* SnSSe [P3m1], sheet, 3 layers: DFT-LDA theoretical band gap 0.68 eV [observed: SnSSe (alloy, P-3m1): band gap 1.59 eV (nanostructure, diffuse reflectance)]
* GaAl2P2As(11-20) surface [P3m1, no. 156], 5.9 Å film: r²SCAN theoretical band gap 0.63 eV
* hexagonal La2O3(11-20) surface [P-3m1, no. 164], 7.8 Å film: HSE06@PBE theoretical band gap 4.07 eV [observed: bulk La2O3 (P-3m1): band gap 5.34 eV (optical spectra)]
* InGa5Te6 [Cm, no. 8]: PBEsol+D3(BJ) theoretical band gap 0.88 eV
* fluorite-type AuIn2(111) surface, 3.8 Å film: PBE+D3(BJ) theoretical band gap 0.00 eV [observed: bulk AuIn2 (Fm-3m): band gap 0 eV (a metal, no gap)]
* γ-TeO2: HSE06@PBE theoretical band gap 4.05 eV [observed: TeO2 (α, P41212): optical gap 3.75 eV]
* zincblende AlSb(110) surface, 11.0 Å film: r2SCAN+D3(BJ) theoretical band gap 0.79 eV [observed: bulk AlSb (sphalerite, F-43m): band gap 1.58 eV (300 K, indirect)]
* Mo4S5Te2Se [Pm, no. 6]: HSE06@PBE theoretical band gap 0.78 eV